Simulation summary

SO3 (sulfuric anhydride) (P2_1/c), +3% (010) biaxial strain by r²SCAN+D3(BJ) -> unit-cell edge length a 6.277 Å, b-axis lattice constant 4.033 Å, cell length c 9.223 Å, mass density 2.423 g/cm^3, mean nearest-neighbor separation 1.463 Å, minimum first-shell distance around O 1.408 Å; vs experimental value: SO3 (P21/c): a = 6.2, b = 4.06, c = 9.31 Å (X-ray diffraction, on the paper's own axes); unstrained SO3 (asbestos-like form, P21/c): density 2.42 g/cm³
CdTi2 (I4/mmm) by HISS -> volume per atom 18 A^3/atom; vs experimental value: volume 18.36 Å³/atom (diffraction)
Rh5Ni (P-6m2) by r2SCAN -> formation enthalpy 0.1 eV/atom
Sn2SSe2Te (P3m1) by rev-vdW-DF2 -> DOS near E_F (about ±0.2 eV) 0.269 states/eV per atom